Computed values

demicheleite-(Cl) (BiSCl); HSEsol; ΔEf -0.70 eV atom⁻¹; vs experimental value: formation enthalpy = -0.7169 eV/atom (powder, 298 K, decomposition pressure measurements)
cubic PbVO3 [No. 221]; DFT (r2SCAN); largest atomic magnetic moment 0.87 μ_B; Js 0.20 T; Fermi-level spin polarization magnitude 100 %; energy of the lowest non-ferromagnetic order relative to the ferromagnetic state 13 meV per magnetic atom
SrGeOSe2 [No. 19]; HSE06+D3; computed energy gap 3.46 eV; vs experimental value: band gap = 3.16 eV (orthorhombic)
Ni4Si7B2 [No. 111]; DFT-PBE; ΔEf -0.12 eV atom⁻¹
NaBS2O8 [No. 16]; G₀W₀@r2SCAN; min. Eg^dir (G0W0, r2SCAN start) 10.18 eV; energy difference between the lowest direct and fundamental quasiparticle gaps (G₀W₀, r²SCAN starting point) 0.17 eV
Lu3RhO6 [No. 146]; r2SCAN+rVV10; computed energy gap 2.33 eV
UTa2NbC4 [No. 166]; DFT (r2SCAN); ΔEf -0.64 eV atom⁻¹
ZnZr(BO3)2 [No. 148]; DFT-PBE; computed energy gap 4.05 eV
Ba6Mn2PdTe3O18 [No. 164]; hybrid DFT (HSE06); calculated density 6.79 g/cm^3
Cs13Fe4O17 [P1]; r2SCAN+U; calculated density 4.58 g/cm^3; energy above the lowest-energy combination of other phases 32 meV/atom
rhombohedral YOCl; vdW-DF3-opt2; volume 19.0 Å³ per atom; vs experimental value: YOCl (P4/nmm): volume = 16.75 Å³/atom (diffraction)
LiCl·H2O [No. 63]; r2SCAN+D3; ΔEf -1.51 eV atom⁻¹; vs experimental value: formation enthalpy = -712.5 kJ/mol for LiH2ClO (powder, 298.15 K, National Bureau of Standards evaluation of thermochemical measurements)